Compound  Symmetry  System  observed  Functional  Remark  Result
Ca3Ta2O3Se4  P6_3  -  -  HSE  doubtful: the average over energy may be far from the value at the Fermi level itself, and can even change the other way  density of states within about 0.4 eV of the Fermi level 0.223 states/eV per atom
CaInGaTe4  I-4  -  -  r²SCAN  -  calculated smallest direct gap 1.095 eV
MnCo3Al2  Cmmm  at 8 GPa  -  r²SCAN  -  net moment 0.71 μB per atom
Al3MoRu2  P4/mmm  -  -  GAM  -  volume 14.0 Å³ per atom
MnCoB2  Pmc2_1  at 4 GPa  -  GGA-PBEsol  -  volume 7.7 Å³ per atom
Ca2SrAl2As4  C2/m  +2.25% shear strain between [001] and [010]  -  PET-MAD-S 1.6 (machine-learned potential)  -  energy relative to the unstrained cell 0.824 meV/atom; shear stress 0.444 GPa
Ti6ZnSn  P4/mmm  biaxially strained by +1.5% in the (001) plane  -  PET-MAD-S 1.6 (machine-learned potential)  -  energy relative to the unstrained cell 1.662 meV/atom; mean in-plane stress, positive in tension 1.117 GPa
NiCo2Ge2  P4/mbm  at 5 GPa  -  DFT-LDA  -  density of states within about 0.2 eV of the Fermi level 0.673 states/eV per atom
Zr4VC4  I4/m  -  -  GGA-PBEsol  -  bulk modulus 196 GPa
WSnSe4  Cm  -  -  r²SCAN  doubtful: it includes the strain energy of another functional's geometry  energy of formation -0.22 eV per atom
YZnSn  P6_3/mmc  biaxially strained by -0.5% in the (0001) plane  -  r²SCAN  doubtful: the k-mesh, or the interpolation on it, may be too coarse  lattice constant c 7.597 Å; shortest distance from Y to its first shell of neighbours 3.232 Å; longest distance from Y to its first shell of neighbours 3.232 Å; strain normal to the (0001) plane 0.896 %
C6H14S5  C2  at 3 GPa  -  r²SCAN  -  hole mass (harmonic mean over directions) 1.420 m_e
CuGaSi2O6  R3  -  -  DFT-LDA  doubtful  hole mass (harmonic mean over directions) 3.970 m_e
Pb2MgSnSe2S2  Pm  -  -  MS-B86bl  doubtful: it includes the strain energy of another functional's geometry  energy of formation -0.59 eV per atom
C5FeO5  C2/c  -  -  HLE17  -  mean electron mass 5.55 electron masses
Ti3Co2NiSi3  Amm2  -  -  GGA-PBEsol  -  energy of formation -0.86 eV per atom
MgC2  P42/mnm  +0.8% biaxial strain in the (001) plane  unstrained MgC2 (P42/mnm): a = 3.934, c = 5.021 Å (powder, diffraction); unstrained MgC2 (tetragonal, P42/mnm): density 2.07 g/cm³  HSE  -  lattice constant a 3.957 Å; lattice constant c 4.915 Å; density 2.086 g/cm³; mean distance to the nearest neighbour 1.555 Å; shortest distance from Mg to its first shell of neighbours 2.175 Å; longest distance from Mg to its first shell of neighbours 2.175 Å
ordered SnSe0.5Te0.5  -  free-standing 2D crystal  -  rMS-RPBEl  doubtful  mean electron mass 0.09 electron masses
Fe3Pt12Al  P4/mmm  biaxially strained by +0.75% in the (001) plane  -  GGA-PBEsol  -  density of states within about 0.4 eV of the Fermi level 0.853 states/eV per atom; spin polarisation near the Fermi level -4.64 %; largest spin moment on one atom 3.334 μB; energy relative to the unstrained cell 1.597 meV/atom; mean in-plane stress, positive in tension 2.226 GPa
Ba2Mg6PbSi2  Cm  -  -  GGA-PBEsol  -  volume 26.6 Å³ per atom
Ba4Zn6TlGaSn8  I-42m  -  -  HSE  -  calculated band gap 0.00 eV
Mn3Ir  I4/mmm  -  -  SOGGA11  -  net moment 0.00 μB per atom
Cs4CdZnGe2  C2/m  biaxially strained by -1.5% in the (001) plane  -  r²SCAN  -  lattice constant a 8.040 Å; lattice constant b 11.51 Å; lattice constant c 6.858 Å; density 4.472 g/cm³; mean distance to the nearest neighbour 3.148 Å; shortest distance from Ge to its first shell of neighbours 2.406 Å
VCr7  P4/mmm  -  -  r²SCAN  doubtful: a missing or small moment may come from starting with too little spin, or none  energy of formation 0.19 eV per atom
Co5Mo3  P4/mmm  -  -  r²SCAN  not the ground state  bulk modulus 219 GPa
ordered WSi1.5Ge0.5  Amm2  uniaxial strain ∥ [100]: +2.4%  -  r²SCAN  -  density of states within about 0.2 eV of the Fermi level 0.085 states/eV per atom; energy relative to the unstrained cell 10.44 meV/atom; uniaxial stress, positive in tension 9.966 GPa
Hf8Ru3Pd  P4/mmm  -  -  PET-OMat-S (machine-learned potential)  -  lowest optical phonon at the zone centre (negative if imaginary) 31.79 cm⁻¹
Ba4Cu2Au  P1  P1 order  -  SevenNet-l3i5 (machine-learned potential)  -  energy of formation -0.23 eV per atom
CsCl-type CoSi  Pm-3m  -  -  rMS-RPBEl  -  net moment 0.45 μB per atom
VGe2  P6_222  +3.6% biaxial (11-20) strain at constant perpendicular cell length  -  PBEsol+DMFT  -  largest lasting moment of a d shell in the paramagnet 0.412 μB; largest instantaneous moment of a d shell 1.972 μB; mass enhancement of the quasiparticles 1.376
Ca2TeSe2  I4/mmm  -  -  DFT-LDA  -  volume 25.7 Å³ per atom
Ni4AuSn  C2/m  -  -  LDA (VWN)  doubtful: the average over energy may be far from the value at the Fermi level itself, and can even change the other way  density of states within about 0.2 eV of the Fermi level 0.907 states/eV per atom